Simulation summary

With r2SCAN + Boltzmann transport (3- and 4-phonon and isotope scattering), we obtain for diamond-cubic Ge (space group Fd$\bar{3}$m) (remark: only informally compared with measurements) a lattice thermal conductivity κ$_L$ at 200 K of 94.9 W m⁻¹ K⁻¹, a lattice thermal conductivity κ$_L$ at room temperature of 60.4 W m⁻¹ K⁻¹, a lattice thermal conductivity κ$_L$ at 400 K of 44.1 W m⁻¹ K⁻¹ and a lattice thermal conductivity κ$_L$ at 600 K of 28.0 W m⁻¹ K⁻¹. As measured, it has a thermal conductivity of 60 W/(m K) (300 K, handbook value). Calculations on a C atom (bonded to H and 2 C, and to Al of the surface; one of 2 alike) of intact adsorbed RuCp2 on clean (10$\bar{1}$0) surface of AlN (adsorbed at a surface density of 1.08 × 10¹⁴ per cm²) with PBEsol ΔSCF on r2SCAN+rVV10 geometries (remark: its lab check passed, but had no case like this; partly dissociated, with a bond stretched by over 18%) yield a C 1s core ionization energy (relative to the vacuum level of the surface with no adsorbate, calibrated using one experimental peak) of 289.53 eV. Calculations on 1/2[1$\bar{1}$0](110) slip in TeZn (space group F$\bar{4}$3m) with HSE06 on r2SCAN geometries (remark: not checked against measurements) yield an unstable stacking fault energy γ$_{usf}$ with relaxation only normal to the slip plane of 830 mJ/m². With PBE0-D3(BJ)//ωB97X-D3(BJ), we obtain for the gas-phase dissociative electron attachment e⁻ + HfCl4(CO) → HfCl4⁻ + CO (remark: not checked against measurements) a thermodynamic threshold energy at 0 K of -0.84 eV. Calculations on bis(ethylcyclopentadienyl)ruthenium adsorbed on a full inhibitor layer of methanesulfonic acid (bound by MeSO3H → CH3SO3* + ½ H2; 5.7 per nm²) on bare Ru(0001) (1.57 nm² cell, gas at 10 Pa) with transition-state theory on rev-vdW-DF2//r2SCAN+rVV10 (remark: not checked against measurements; the reference layer relaxed to a lower form; with estimated vibrations) yield a log10 of the equilibrium fractional coverage by the intact molecule at 250 °C, ignoring reactions of -8.6. Calculations on an In atom (neighbours O at 2.11, 2.17, 2.23, 2.26, 2.38 and 2.61 Å; H at 1.86 Å; nearest metal Ga at 3.00 Å; 1.86 Å from the defect) at an O vacancy holding one H (charge -1; as H on metal; the missing O was bonded to 2 In and 1 Ga; nearest metals In at 1.4 Å, In at 1.9 Å, Ga at 2.2 Å, In at 3.4 Å and In at 3.4 Å) in amorphous In-Ga-O with In:Ga = 2:1 with r2SCAN (remark: not checked against measurements; a learned potential made the glass; metals trap two of the electrons, and in HSE06 such forms are almost never as stable as charge +1; without the cell's charged background, about 0.2 eV higher per unit of positive charge; with the core hole its sign may differ) yield an initial-state In 1s binding energy relative to the average for indium in the defect-free film of -0.24 eV and an In 1s binding energy shift in the initial-state approximation, relative to the same atom without the defect of 0.05 eV. With scalar-relativistic PBE0, we obtain for an isolated pair of neutral V and Kr atoms (lowest electronic state found, classical scattering by the repulsive part of the potential, by centre-of-mass energy) (remark: not checked against measurements) a transport cross section at 100 eV of 4.12 Å², a transport cross section at 300 eV of 2.47 Å², a transport cross section at 1000 eV of 1.26 Å² and a transport cross section at 3000 eV of 0.615 Å². Calculations on the band of the skeletal bend at CH bonded to two C and Hf (the lower in wavenumber of 2 such; 2 modes per cell) at the reacting site after the step O-H* + Hf(MeCp)2Me(OMe) → O-Hf(MeCp)2(OMe)* + CH4 on α-cristobalite SiO$_2$(101) surface with 4.9 single silanol groups per nm² (1.6 nm² surface cell) with r2SCAN+rVV10 (remark: such values missed their lab check in r2SCAN+rVV10; the product may have lower forms) yield a mean harmonic wavenumber weighted by IR intensity of 625 cm^-1 and a vibrational wavenumber in the harmonic approximation with hydrogen exchanged for deuterium of 556 cm^-1. Calculations on NHN* dissociation to NH* and N* on HfN(100) with mixed Hf/N termination with harmonic transition-state theory on optB88-vdW//rev-vdW-DF2 (remark: the same calculation in rev-vdW-DF2 missed its lab check on barriers; the program warned about an electronic state; only an estimate, as no saddle converged) yield a log10 of the forward rate constant in s⁻¹ at 200 °C of 2.2, a log10 of the forward rate constant in s⁻¹ at 300 °C of 4.2, a log10 of the forward rate constant in s⁻¹ at 400 °C of 5.5 and a log₁₀(k_−1/s⁻¹), reverse step, per site with θ = 1 for each reacting adsorbate, T = 300 °C of 3.2. Calculations on an isolated neutral Pd–Re atom pair (lowest state found, impact parameter b = 0, vs. E$_{cm}$) with scalar-relativistic Hartree-Fock (remark: not checked against measurements; lacks spin-orbit coupling, which matters here) yield a r$_{min}$(E = 1 eV) of 2.147 Å, a r$_{min}$(E = 3 eV) of 1.981 Å, a r$_{min}$(E = 10 eV) of 1.732 Å, a r$_{min}$(E = 30 eV) of 1.462 Å and a r$_{min}$(E = 100 eV) of 1.189 Å. With r2SCAN with spin–orbit coupling + a Boltzmann size-effect model, we obtain for D023 Al$_3$Zr (orientation average, monocrystalline, completely diffuse surface scattering, D0_23 structure) (remark: not checked against measurements; its bulk resistivity comes from a calculation that missed its lab check) a line resistivity at 295 K (5 nm CD, aspect ratio 1) of 53.7 μΩ·cm, a line resistivity at 295 K (10 nm CD, aspect ratio 1) of 32.3 μΩ·cm, a line resistivity at 295 K (20 nm CD, aspect ratio 1) of 21.4 μΩ·cm and a line resistivity at 295 K (50 nm CD, aspect ratio 1) of 14.9 μΩ·cm. With rev-vdW-DF2, we obtain for an ordered monolayer of the alcohol C4H10O (R-OH → RO* + H*, R = butyl, H* on a surface anion) on clean monoclinic HfO$_2$($\bar{1}$11) (1-molecule cell, 2.29 molecules/nm²) a n(gauche) for the tail bonds of 0 per cell, a number of adsorbate–surface bonds averaged over the molecules of 1 per molecule and an O(molecule)–Hf(surface) bond length of 2.02 Å. Calculations on an isolated neutral P–Br atom pair (lowest state found, impact parameter b = 0, vs. E$_{cm}$) with scalar-relativistic ωB97M-V (remark: not checked against measurements) yield a r$_{min}$(E = 1 eV) of 1.695 Å, a r$_{min}$(E = 3 eV) of 1.626 Å, a r$_{min}$(E = 10 eV) of 1.477 Å, a r$_{min}$(E = 30 eV) of 1.276 Å, a r$_{min}$(E = 100 eV) of 1.000 Å and a r$_{min}$(E = 300 eV) of 0.735 Å. Calculations on N interstitial within a freestanding 1T-SnSe$_2$ monolayer with HSE06 (remark: the same atoms are lower as another defect; not checked against measurements) yield a binding energy of the free neutral atom to the sheet (positive if bound) of 2.28 eV. With r2SCAN-D4//PBE0-D3(BJ), we obtain for the gas-phase reaction VO(OtBu)3 → VO(OH)(OtBu)2 + Me2C=CH2 (remark: not checked against measurements) an enthalpy change of the reaction at 298 K of 80.9 kJ mol⁻¹. Calculations on a P$_\text{As}$ center in AlAs$_4$In$_3$ (space group P$\bar{4}$3m) (alloy with an ordered atomic arrangement) with r2SCAN+rVV10 yield a Bader charge of the P atom in charge state 0 of -1.27 e. With r2SCAN+rVV10, we obtain for non-polar orthorhombic (Pbcn) HfO2 with Ba on 6.25% of the cation sites and compensating vacancies on 3.12% of the O sites (stress-free, one quasi-random Hf30Ba2O62 cell) a CN_eff(Ba) of 7.3, a mean bond distance of Ba to its bonded neighbours of 2.659 Å, a CN_eff(Hf) of 5.8, a mean bond distance of Hf to its bonded neighbours of 2.088 Å, a CN_eff(O) of 2.9 and a mean bond distance of O to its bonded neighbours of 2.092 Å. Calculations on the elementary step CHNH$_2$* + * → NH$_2$* + CH* on Ir(111) with harmonic transition-state theory on r2SCAN+rVV10//rev-vdW-DF2 (remark: the same calculation in rev-vdW-DF2 missed its lab check on barriers) yield a log10 of the forward rate constant in s⁻¹ at 200 °C of 2.7, a log10 of the forward rate constant in s⁻¹ at 300 °C of 4.7, a log10 of the forward rate constant in s⁻¹ at 400 °C of 6.1 and a log₁₀(k_−1/s⁻¹), reverse step, per site with θ = 1 for each reacting adsorbate, T = 300 °C of 0.6. Calculations on wurtzite Al0.67Sc0.33N with Ge on 18.8% of the cation sites and compensating vacancies on 6.25% of the cation sites (stress-free, one quasi-random Al20Sc16Ge9N48 cell) with r2SCAN+rVV10 (remark: not checked against measurements) yield an a lattice parameter of 3.296 Å and a c-axis length of 4.933 Å. With CCSD(T)//ωB97X-D3(BJ), we obtain for the gas-phase electron-impact dissociative ionization e + MoHF$_2$ → MoHF⁺ + F + 2e (remark: not checked against measurements) a thermodynamic threshold energy at 0 K of 13.96 eV. With ωB97M-V/SMD//B3LYP-D4, we obtain for the aqueous cleavage of the Al-O bond of Al(OH)2(H2O)-OSi(OH)3 (a cluster model of a silicate of Al) by HF2⁻ (3 further explicit waters, etchant at 1 mol/L, a path on which the metal first binds the new group) (remark: this method missed its lab check; the change with temperature is unreliable; the metal has fewer neighbors than in many solids, so may react far more easily than its film; the metal may hold too few waters; ωB97M-V's barriers on metals are below measured ones; forms with a further bridge, which can be much lower, were left out) a ΔG‡(80 °C, largest rise from reactants or any earlier minimum) of 61.1 kJ mol⁻¹ and a log₁₀(k$_{TST}$/s⁻¹) per bond (80 °C, [etchant] = 1 M) of 3.8. With rev-vdW-DF2, we obtain for the reaction 7/2 [AlH(CH3)2]2(g) + 1/3 [CuI]3(g) → CuAl2(s) + 4 Al(CH3)3(g) + Al(CH3)2I(g) + 7/2 H2(g) (remark: this method missed its lab check, putting depositions too far uphill) a ΔE$_{elec}$ of reaction of 0.79 eV, a ΔG$_{rxn}$ (200 °C, each gas at 1 bar) of -2.59 eV, a ΔG$_{rxn}$ (300 °C, each gas at 1 bar) of -3.23 eV and a ΔG$_{rxn}$ (400 °C, each gas at 1 bar) of -3.88 eV. With HSE06, we obtain for wurtzite AlN with Be on 4.17% of the cation sites and Si on 4.17% of the cation sites (stress-free, one quasi-random Al44Be2Si2N48 cell) (remark: the same calculation in r2SCAN+rVV10 missed its lab check) a k$_t$^2 of 6.5 %. Calculations on NTa (space group Fm$\bar{3}$m) ([100] tensile deformation with full transverse and shear relaxation) with RPBE (remark: the same calculation in r2SCAN missed its lab check; in r2SCAN the structure is unstable, or nearly so, even before it's strained; earlier instabilities weren't tested) yield an ideal tensile strength (ITS, first local maximum in true stress) of 22.5 GPa.